Computed values

crystal & symmetry & system & method & average volume per atom [Å3/atom] & experiment \\
\hline
tetragonal Ti$_8$Cr & I4/mmm & - & BEEF-vdW & 16.5 & - \\
tetragonal Ga$_4$Bi$_2$SeS & I$\bar{4}$m2 & - & HSE06 hybrid DFT & 22.9 & - \\
rhombohedral MgVO$_3$ & R$\bar{3}$ & ferromagnetic (10$\bar{1}$0) planes stacked antiferromagnetically & r2SCAN meta-GGA & 10.0 & MgVO3 (Cmmm): volume 13.88 Å³/atom (diffraction) \\
D019 Fe$_3$Ge & P6$_3$/mmc & - & CHGNet 0.3.0 (machine-learned potential) & 11.9 & volume 12.21 Å³/atom (diffraction) \\